Computed values

## Cs₃Bi₂Br₉ perovskite, +3% uniaxial strain along [1-100]
DFT-PBEsol results
directional harmonic mean hole mass ⟨1/mh*⟩⁻¹: 1.094 m0
energy relative to the unstrained structure: 1.332 meV per atom
uniaxial normal stress (compression negative): 0.357 GPa

## Sr2MgMoO6 (space group I4/m), +2.4% uniaxial strain along [100], other dimensions held
PET-OMat-S (machine-learned potential) results
energy relative to the unstrained structure: 4.817 meV per atom
uniaxial normal stress (compression negative): 4.941 GPa

## ordered In₀.₇₅Ga₀.₂₅Bi (space group P4̄3m)
PET-OMat-S (machine-learned potential) results
GH: 12.98 GPa
E_VRH: 34.19 GPa
elastic stiffness c11: 41.84 GPa
elastic stiffness c12: 25.78 GPa
elastic stiffness c44: 17.91 GPa
VRH Poisson's ratio: 0.317

## Li₃NbS₄ (space group P4̄3m)
optB88-vdW results
volume: 26.9 A^3/atom

## hcp Re (space group P6₃/mmc)
DFT (r2SCAN) results
unit-cell edge length a: 2.757 angstrom
unit cell dimension c: 4.469 angstrom
mass per unit volume: 21.03 g cm⁻³
mean NN distance: 2.743 angstrom
minimum first-shell distance around Re: 2.743 angstrom
largest Re–ligand distance in the first coordination shell: 2.757 angstrom
measured: a = 2.761 Å (hcp, 300 K), density 20.8 g/cm³ (298 K)

## PTaBr8 (space group P2/m)
PBE+D3(BJ) results
frequency of the lowest Γ-point optical mode (negative values denote imaginary frequencies): -85.32 cm^-1

## Ga₂AlAs₂Sb (space group Cm)
PET-OMAD-S+D3(BJ) (machine-learned potential) results
remark: without LO-TO splitting
highest optical phonon frequency at Γ: 359 cm^-1

## CoPt₂NiSi₄ (space group Pm), -3% biaxial strain in the (010) plane
DFT (r2SCAN) results
remark: doubtful
energy relative to the unstrained structure: 18.87 meV per atom

## HfGeO₄ (space group P4̄2₁m), +2.4% biaxial strain in the (001) plane
DFT-PBEsol results
lattice strain Δd/d0 of the (001) planes: -1.431 %

## InGa3As3Sb (space group Amm2)
SevenNet-0 (machine-learned potential) results
volume: 26.7 A^3/atom

## Li₂MnV₃O₈ (space group R3m), -0.5% uniaxial strain along [0001]
DFT-PBE results
largest local spin magnetic moment μ_spin: 4.128 μB
energy relative to the unstrained structure: 0.175 meV per atom
uniaxial normal stress (compression negative): -0.790 GPa

## BaSnBr4 (space group P4/nmm)
DFT (LDA) results
remark: doubtful: it includes the strain energy of another functional's geometry
E_f: -1.70 eV/atom